First-principles data

We ran r²SCAN on BaRh2SiS6 (Cc) and found that its net magnetization is 0.00 μ_B/atom. When CuP₃Se₂S₆ (P2₁2₁2, orthorhombic) is calculated with r²SCAN, the D_calc is 3.01 g/cm³, the energy relative to competing phases is 33 meV atom⁻¹ and the atomisation energy per atom is 3.26 eV atom⁻¹. We ran PBEsol on MnFeNi₂B₂ (P-42m, tetragonal) and found that its D_calc is 8.08 g/cm³, its energy relative to competing phases is 44 meV atom⁻¹ and its electronic density of states at the Fermi level N(E_F) is 0.86 per eV per atom. When Zr₂NiGe₂ (C2/m, monoclinic) is calculated with r²SCAN, the volume is 16.9 A^3/atom. We ran r²SCAN on Ti6MnGe (P-6m2) and found that its calculated bandgap is 0.00 eV. When SrIn₂ZrN₄ (R-3m, rhombohedral) is calculated with r²SCAN, the heat of formation is -0.65 eV atom⁻¹. When Cr₂Mo₂Te₅ (P-1, triclinic) is calculated with r2SCAN+rVV10, the energy relative to competing phases is 28 meV atom⁻¹, the atomisation energy per atom is 3.90 eV atom⁻¹ and the electronic density of states at the Fermi level N(E_F) is 0.41 per eV per atom. When Tl6Ba6Hf4IrTa7O36 (P3m1) is calculated with r²SCAN, the K_0 is 187 GPa. When NaBi₂InSe₄ (R-3m, rhombohedral) is calculated with r2SCAN+rVV10, the volume is 27.4 A^3/atom. We ran r²SCAN on WCoNi₂ (Pmmn, orthorhombic) and found that its net magnetization is 0.00 μ_B/atom. When LuNi₂O₄ (Fd-3m, cubic) is calculated with r²SCAN, the volume is 11.2 A^3/atom. When ScCo2Sn (I4/mmm) is calculated with r²SCAN (remark: the magnetic order is undecided), the largest local moment is 1.31 μB, the J_s is 0.00 T, the absolute DOS spin polarization at E_F is 0.00 % and the energy of the lowest non-ferromagnetic order relative to the ferromagnetic state is -42 meV per magnetic atom. Experiment gives ScCo2Sn (Fm-3m) a saturation moment per atom of 0.255 μB (at 4.2 or 5 K). Experiment gives ScCo2Sn (Fm-3m) an ordered moment of 0.55 μB (for Co, magnetization at 5 K). When Al2TeS4 (P-1) is calculated with r2SCAN+rVV10, the volume is 23.8 A^3/atom. When SiO₂ (C2/m, monoclinic) is calculated with r²SCAN, the volume is 8.2 A^3/atom. When SiO2 (P3121) is measured, the volume is 12.56 Å³/atom (diffraction). When FeBr₂ (Pnnm, orthorhombic) is calculated with HSE06+D3, the heat of formation is -1.01 eV atom⁻¹. In experiments on FeBr2 (P-3m1), the formation enthalpy is -249.8 kJ/mol (298 K). When 4H-SrMnO₃ (P6₃/mmc, hexagonal) is calculated with r2SCAN+U, the heat of formation is -2.55 eV atom⁻¹.